Calculated properties

rhombohedral In6AlP4As3 (R3m) / GFN1-xTB (tight binding) / bulk modulus B0: 61 GPa
monoclinic GeSi5N8 (Pm), +0.8% uniaxial strain along [100] / DFT (PBE) / average volume per atom: 11.0 Å^3/atom
trigonal Hg2Zn2S3Se (P3m1) / DFT (LDA) / bulk modulus B0: 69 GPa
cubic NbN (Fm-3m) / LAK / average volume per atom: 11.0 Å^3/atom [expt.: volume = 10.47 Å³/atom (diffraction)]